compound	space group	case	theory	remark	result	expt.
TcMn2C	#62	-	DFT (r2SCAN)	-	maximum on-site magnetic moment 2.88 μ_B; net magnetization 0.00 T; spin polarization ratio at the Fermi energy (absolute value) 0.00 %; energy gain of the FM state over the most stable alternative spin configuration -183 meV per magnetic atom	-
ilmenite-type CoTiO3(0001)	-	-	DFT (r2SCAN)	-	ionization energy 4.55 eV	-
Nb6InAl(211)	#200	-	DFT (r2SCAN)	-	surface energy per unit area 2.02 J m⁻²	-
Tm2(CN2)3	#12	-	hybrid DFT (HSE06)	4f levels left out	calculated smallest direct gap 3.84 eV; calculated electronic band gap E_g with SOC included 3.58 eV	-
HfCo3B2	#191	-	DFT (r2SCAN)	-	average volume per atom 10.0 Å³/atom	volume = 10.27 Å³/atom (diffraction)
Nb3W(211)	#225	-	r2SCAN+rVV10	-	work function φ 3.92 eV	-
Sc7Si2Te2	#44	-	r2SCAN+rVV10	the magnetic order is undecided	net magnetic moment μ 0.00 Bohr magnetons per atom	-
ScHfN2	#166	-	DFT (r2SCAN)	-	calculated density 9.10 g/cm³; decomposition energy (negative if stable) -3 meV atom⁻¹; E_coh per atom 7.10 eV atom⁻¹; total DOS at the Fermi energy 0.22 per eV per atom	-
SrLaAlO4	#19	-	DFT (r2SCAN)	-	clamped-ion permittivity ε_∞ computed with the r2SCAN functional 3.63	SrLaAlO4 (tetragonal, I4/mmm): electronic permittivity = 4.2 (along a, infrared reflectance)
Ca7Ce8Re8InH48	#216	-	DFT (r2SCAN)	-	average volume per atom 11.0 Å³/atom	-
MgHfO3	R3c	(11-20) surface	DFT (r2SCAN)	-	ionization energy 6.81 eV	-
Sr2ScGaO5	Ima2	-	hybrid DFT (HSE06)	-	calculated energy band gap 4.50 eV	-
tetragonal zircon BiVO4	-	-	DFT (r2SCAN)	-	enthalpy of formation -2.12 eV atom⁻¹	-
Cu2B2Se3S	C2	-	the study of doping limits (r2SCAN, against HSE06's band edges)	-	n-type doping limit below the conduction band minimum 1.85 eV; VBM-referenced Fermi energy at the hole-doping limit -1.00 eV	-
Hf3ZrN2	#12	zinc dissolved at low concentration	DFT (r2SCAN)	-	dilute heat of solution of Zn 1.90 eV; dissolution energy of zinc at saturation 2.67 eV; V(cell with one Zn solute) − V(pristine cell) 12.4 Å^3	-
Ag2BeSnS4	#82	-	HSE06 with spin-orbit coupling where it matters, at 300 K	-	HSE06 density-of-states hole mass m_dh 1.98 m0	-